Gd2S3-type scandium oxide / MACE-MPA-0 (machine-learned potential) / G_H 62.66 GPa / isotropic Young's modulus in the Voigt–Reuss–Hill (VRH) scheme 163.2 GPa / Hill-averaged Poisson ratio 0.302 / aggregate compressional wave velocity V_P 7.173 km/s / isotropic aggregate V_S 3.821 km/s / Debye temperature from elastic constants 577.3 K [observed: Sc2O3 (Ia-3): Poisson's ratio 0.288 (polycrystal, 99.8% dense, ultrasonic pulse-echo), longitudinal speed of sound 8.803 km/s (polycrystal, 99.8% dense, ultrasonic pulse-echo), transverse speed of sound 4.801 km/s (polycrystal, 99.8% dense, ultrasonic pulse-echo); Sc2O3 (cubic, Ia-3): shear modulus 90 GPa (293 K), Young's modulus 200 GPa]
Cd3Zn2S4Te (Imm2), neutral missing Cd atom (site 1 of 3), 30-atom cell, chemical potentials of the pure elements / HSE06 hybrid DFT / formation enthalpy 2.4 eV
Fe4NiIn2 (C2/m) / r2SCAN meta-GGA / mean atomic volume 14 A^3/atom
Ta2MoMn (P4/mmm), vanadium at the Ta position, substituted fraction x = 1/16 / GGA-PBEsol / ΔE_sub 0.3 eV
Ag2Zn2Sn (P4/mbm), (100) surface, 11.8 Å film / r2SCAN meta-GGA / vacuum work function 4.3 eV
CaHI (calcium hydride iodide) (P4/nmm), two-dimensional structure, layer count 2 / HSE06+D3 / cleavage energy E_cl 0.2 J m⁻²
Y3Sb2S (P-3m1), (10-10) surface, 10.8 Å film / r2SCAN meta-GGA / calculated band gap 0.0 eV
InAu2Bi (Pmmn) / r2SCAN meta-GGA / cell parameter a 4.405 Å / b-axis lattice constant 5.556 Å / c-axis length 7.860 Å
Zr4RuAlC2 (P-6m2), (11-20) facet, d_slab = 4.9 Å / PET-OMat-S (machine-learned potential) / γ_surf 1.9 J m⁻²
CaZnAs (C2/m), (110) surface, 11.6 Å film / SG4 (remark: doubtful: it includes the strain energy of another functional's geometry) / γ_surf 1.1 J m⁻²
Cd2MnHgTe4 (Pmm2), Fe at the Mn position, substituted fraction x = 1/4 / rMS-RPBEl / total magnetic moment per cell 0.999 Bohr magnetons / maximum spin magnetic moment on a single atom 4.348 Bohr magnetons
HfS2 (Fd-3m), (001) surface, 12.8 Å film / GGA-PBEsol / ionisation energy 5.8 eV
GaGe2Sb (I-42d), neutral missing Sb atom, 32-atom simulation cell / WC / density of states within about 0.4 eV of the Fermi energy 0.199 states/eV per atom
Ir3Co5 (I-4m2) / r2SCAN meta-GGA / density of states within about 0.4 eV of the Fermi energy 0.968 states/eV per atom / spin polarization ratio near the Fermi energy -44.17 % / maximum spin magnetic moment on a single atom 2.075 Bohr magnetons
Ta3In (P4/mmm), (110) facet, d_slab = 4.8 Å / r2SCAN+D3(BJ) / γ_surf 2.3 J m⁻²
In6TeS2Se3 (Cm), two-dimensional structure, layer count 2 / r2SCAN+D3(BJ) / avg. NN distance r_NN 2.603 Å / vertical distance between the top and bottom atoms 14.16 Å / mean interlayer distance 8.522 Å
SrCuP (P63/mmc), Sn at the P position, substituted fraction x = 1/8 / r2SCAN meta-GGA / density of states within about 0.4 eV of the Fermi energy 0.145 states/eV per atom
Li3AlGa2O6 (Cm), (010) facet, d_slab = 9.2 Å / HSE12 / ionisation energy 7.4 eV
A15 Mo3Pt, Fe at the Mo position, substituted fraction x = 1/24 / GGA-PBEsol / density of states within about 0.4 eV of the Fermi energy 0.984 states/eV per atom / spin polarization ratio near the Fermi energy -2.82 % / total magnetic moment per cell 0.975 Bohr magnetons / maximum spin magnetic moment on a single atom 1.593 Bohr magnetons
Sc3GeN (Cmcm) / r2SCAN+SOC / density of states within about 0.4 eV of the Fermi energy 0.622 states/eV per atom
wadsleyite (magnesium orthosilicate), Ni at the Si position, substituted fraction x = 1/4 / GGA-PBEsol / total magnetic moment per cell 4 Bohr magnetons / maximum spin magnetic moment on a single atom 1.952 Bohr magnetons
PbCdSn2Se4 (Cccm) / WC (remark: doubtful: it includes the strain energy of another functional's geometry) / enthalpy of formation -0.5 eV/atom
Ti4Ta3NbC8 (P-1), neutral Nb-on-Ta antisite (site 1 of 2), 32-atom cell, from the pure elements / HSE06 hybrid DFT (remark: doubtful: it includes the strain energy of another functional's geometry) / formation enthalpy 0.2 eV
alpha-titanium trichloride / r2SCAN+rVV10 / maximum spin magnetic moment on a single atom 0.896 Bohr magnetons